Calculated properties

We ran HSE06 on a random alloy of Hf0.371Zr0.629S2 (P-3m1) and found that its calculated bandgap energy is 1.72 eV. When PbAuF5 (C2/c, no. 15) is calculated with r2SCAN+rVV10, the calculated bandgap energy is 1.70 eV. We ran HSE06 on a random solid solution of Cu2ZnSn0.875Ge0.125S4 (I-4, no. 82) and found that its calculated bandgap energy is 1.37 eV. When a random alloy of Gd0.5Y0.5TaO4 (C2/c) is calculated with HSE06, the calculated bandgap energy is 5.73 eV. We ran HSE06 on a random solid solution of CuB(S0.1095Se0.8905)2 (I-42d, no. 122) and found that its calculated bandgap energy is 2.38 eV. When a random alloy of Sc0.75Lu1.25O3 (Ia-3) is calculated with HSE06, the calculated bandgap energy is 5.72 eV. When a random solid solution of Cu2Cd0.9Zn0.1GeTe4 (I-42m, no. 121) is calculated with HSE06, the calculated bandgap energy is 0.65 eV. We ran HSE06 on a random solid solution of YTi0.25V0.75O3 (Pnma, no. 62) and found that its calculated bandgap energy is 1.25 eV. We ran r2SCAN on BaBiBS4 (C2/m, no. 12) and found that its calculated bandgap energy is 2.34 eV. Experimentally, it has a band gap of 2.34 eV (experimental value quoted from Geng et al.). We ran HSE06 on a random solid solution of CdMgSe (Cd content 11.4%) (P63mc, no. 186) and found that its calculated bandgap energy is 3.36 eV. We ran r2SCAN+rVV10 on Cd3GeCl8 (R-3m, no. 166) and found that its calculated bandgap energy is 3.14 eV. When yttrium pentaphosphide (YP5) (P21/m, no. 11) is calculated with r2SCAN, the calculated bandgap energy is 0.33 eV. When a random solid solution of Zn0.5Mg0.5TiO3 (R-3, no. 148) is calculated with HSE06, the calculated bandgap energy is 4.90 eV. We ran HSE06 on a random solid solution of BN0.75P0.25 (P21/m, no. 11) (remark: The cell didn't keep the structure that is given, since its atoms moved up to 1.9 Å from their sites and it was strained by 19%, so its values are those of a distorted form) and found that its calculated bandgap energy is 3.56 eV. We ran HSE06 on a random solid solution of AgGa0.633In0.367O2 (R-3m, no. 166) and found that its calculated bandgap energy is 1.82 eV. We ran HSE06 on a random alloy of Y0.25Bi0.75F3 (Pnma) and found that its calculated bandgap energy is 6.72 eV.